Calculated properties

| crystal | space group | system | functional | remark | result | experiment |
|---|---|---|---|---|---|---|
| orthorhombic CCrN2Ta2 | Imm2 | - | MACE-MPA-0 (machine-learned potential) | without LO-TO splitting | top zone-centre optical mode 570 cm-1 | - |
| monoclinic Ge3Si7 | Cm | +2% biaxial strain in (100), no Poisson relaxation | PBE | - | harmonic average of the effective mass of holes over crystal directions 0.162 m0; average in-plane normal stress (+ tensile, − compressive) 3.695 GPa | - |
| hexagonal CuO3Zn2 | P6_3mc | - | r2SCAN+rVV10 | doubtful | average DOS within approximately ±0.4 eV of the Fermi level 0.491 states/eV per atom | - |
| tetragonal La2Sb | I4/mmm | - | PBEsol | - | elastic stiffness constant C33 116.3 GPa; elastic stiffness constant C44 25.65 GPa; Poisson's ratio (Hill) 0.270; vL (polycrystal) 3.736 km s⁻¹; polycrystalline shear wave velocity 2.097 km s⁻¹; Debye temperature ΘD from the average sound velocity 220.4 K | - |
| Cd3Zn4S4Se3 | R3m | - | Stillinger-Weber (force field) | - | elastic stiffness constant C44 33.51 GPa | - |
| tetragonal Ge2Hf3 | P4/mbm | - | PBEsol | - | E_form -0.77 eV per atom | - |
| Cs2TaNbO6 | Fm-3m | - | MACE-MPA-0 (machine-learned potential) | - | arithmetic mean of the Voigt and Reuss shear moduli 106.4 GPa; VRH Young's modulus 263.1 GPa; elastic stiffness constant C11 310.5 GPa; elastic stiffness constant C12 94.13 GPa; elastic stiffness constant C44 105.3 GPa; Poisson's ratio (Hill) 0.236 | - |
| tetragonal O6SnSr2Zr | I4/m | uniaxial strain ε = +1.6% along [001] | PBEsol | without LO-TO splitting | top zone-centre optical mode 765 cm-1 | - |
| rhombohedral CoCuW4 | R-3m | - | PBEsol | - | lattice parameter a 4.204 Å; c 18.44 Å; theoretical density 15.14 g/cm3; average nearest-neighbor distance 2.426 Å | - |
| CuPt-ordered InGaAs2 | R3m | - | HSE06 | - | calculated band gap Eg 0.21 eV | Ga0.5In0.5As (alloy): band gap = 0.8 eV (polycrystal, 100 K, direct, n = 5e16 to 2.5e18 cm-3, photoconductivity) |
| In6SSe4Te | - | nanosheet, uniaxial strain of +0.8% in the sheet plane, transverse to the shortest primitive vector | PBEsol | doubtful | E_vac − E_VBM 5.63 eV | - |
| Sn3CGe2 | I-4m2 | +1.5% uniaxial strain along [110] | PET-OMAD-S (machine-learned potential) | - | E(ε) − E(0) 0.972 meV atom⁻¹; uniaxial tensile stress (negative in compression) 0.903 GPa | - |
| CdSn2ZnO4 | P4mm | - | PBE+D3(BJ) | - | me* 0.46 m0 | - |
| trigonal CuNiSn3 | P3m1 | - | r2SCAN | - | average DOS within approximately ±0.2 eV of the Fermi level 0.464 states/eV per atom | - |
| SnGeSe2 | P4/mmm | - | PET-MAD-S 1.6 (machine-learned potential) | - | average volume per atom 25.0 Å³ per atom | - |
| rhombohedral Li2O6TaV | R3 | uniaxial ε_[0001] = +3%, ε⊥ = 0 | PBEsol | - | calculated Eg^dir 2.525 eV | - |
| monoclinic NiPd4Pt3Si8 | Pm | at 3 GPa | PET-OMAD-S (machine-learned potential) | - | average volume per atom 14.1 Å³ per atom | - |
| Bi2InSbSe6 | - | nanosheet | LDA | - | calculated band gap Eg 0.73 eV | - |
| tetragonal O2PbSTi | P4/mmm | at 5 GPa | PBE | - | average volume per atom 15.1 Å³ per atom | - |
| hexagonal N4NbSc2Ta | P-6m2 | 20% unlike-species pairs, P-6m2 ordering | RPBE | doubtful: it includes the strain energy of another functional's geometry | relative energy vs. the P-6m2 ordering with 40% heteroatomic pairs 181.1 meV atom⁻¹ | - |
| cubic BaF2 | - | - | r2SCAN | - | average volume per atom 20.0 Å³ per atom | volume = 19.86 Å³/atom (diffraction) |
| tetragonal MoO12W3 | I4mm | under biaxial strain of -1.5% in the (100) plane | PBE | doubtful: the gap is so narrow that the bands may be inverted | me* 0.22 m0 | - |
| Zr2Te3 | R-3 | - | PBEsol | - | average DOS within approximately ±0.2 eV of the Fermi level 0.472 states/eV per atom | - |
| tetragonal C2MoNb | P4/mmm | - | WC | - | E_form -0.28 eV per atom | - |